SevenNet-l3i5+D3(BJ) (machine-learned potential) predicts that K2NiCl5 (I4mm) has a volume of 26.8 Å³/atom.

PBEsol gives Sn4Si3C (Cm) a volume of 24.1 Å³/atom.

EAM (force field) predicts that Ag3Au5Al6 (Amm2) has a volume of 17.4 Å³/atom.

PET-OMat-S (machine-learned potential) predicts that MgZnS2 (Cm) has a volume of 21.7 Å³/atom.

PBEsol predicts that SrHg2InBi (C2/m) has a volume of 28.2 Å³/atom.

r2SCAN+rVV10 predicts that TlSe-type InGaTe2 has a volume of 29.7 Å³/atom.

PET-MAD-S 1.6 (machine-learned potential) gives Sc5Ag4Al (P4/mmm) a volume of 19.9 Å³/atom.

GFN1-xTB (tight binding) gives B6P5N (P-62m) a volume of 15.5 Å³/atom.

PET-OMat-S (machine-learned potential) predicts that CaNiGa4 (Pmma) has a volume of 17.9 Å³/atom.

HSE12s gives Hg3ZnSe4 (I-42m) a volume of 27.6 Å³/atom.

MACE-MPA-0 (machine-learned potential) gives Ni6AuZn5 (P2/m) a volume of 12.5 Å³/atom.

r2SCAN+D3(BJ)-ATM predicts that BaSr3Zn2 (C2/m) has a volume of 41.5 Å³/atom.

rev-vdW-DF2 gives Sn3Sb6Te7Se5 (P1) a volume of 30.4 Å³/atom.

PBEsol predicts that BaSr5N3H3 (P31m) has a volume of 19.4 Å³/atom.

r²SCAN gives PtCu8 (I4/mmm) a volume of 12.0 Å³/atom.

r²SCAN gives MgCo5Ga4 (P4/mmm) a volume of 11.8 Å³/atom.

PBEsol gives MgCd2Ga (Cmcm) (remark: doubtful) a volume of 20.0 Å³/atom.

r²SCAN gives Pd3Cd (Pm-3m) a volume of 16.0 Å³/atom.

PET-OMat-S (machine-learned potential) predicts that NbCo4Ag (F-43m) has a volume of 12.8 Å³/atom.

PBEsol predicts that Zr6FeGaSn (P-6) has a volume of 19.9 Å³/atom.

r²SCAN predicts that CsRbCd2As2 (P4mm) has a volume of 31.0 Å³/atom.

r²SCAN predicts that Y2CF2 (P-3m1) has a volume of 14.7 Å³/atom.

r²SCAN predicts that Zr2GaN (R3m) has a volume of 16.1 Å³/atom.

PBEsol gives Sr6AlInO2 (Fm-3m) a volume of 27.1 Å³/atom.

MACE-MPA-0 (machine-learned potential) predicts that Ta4N5 (I4/m) has a volume of 11.3 Å³/atom.

r²SCAN predicts that Mg2CdS2Se (Cmc2_1) has a volume of 24.6 Å³/atom.

r²SCAN gives La2CoGe2 (C2/m) a volume of 23.2 Å³/atom.

PET-OMat-S (machine-learned potential) gives manganese(II) oxide (MnO) (P-62m) a volume of 12.6 Å³/atom. Experiment gives MnO (Fm-3m) a volume of 10.98 Å³/atom (diffraction).

MACE-MPA-0+D3(BJ) (machine-learned potential) predicts that Cs4Bi2O5 (Cm) has a volume of 28.4 Å³/atom.

r2SCAN+rVV10 predicts that MnCoGe (Pnma) has a volume of 12.8 Å³/atom.

EAM (force field) gives Co2FeNi6 (P-1) a volume of 11.0 Å³/atom.

SOGGA gives MgBe2P2 (P-3m1) a volume of 14.0 Å³/atom.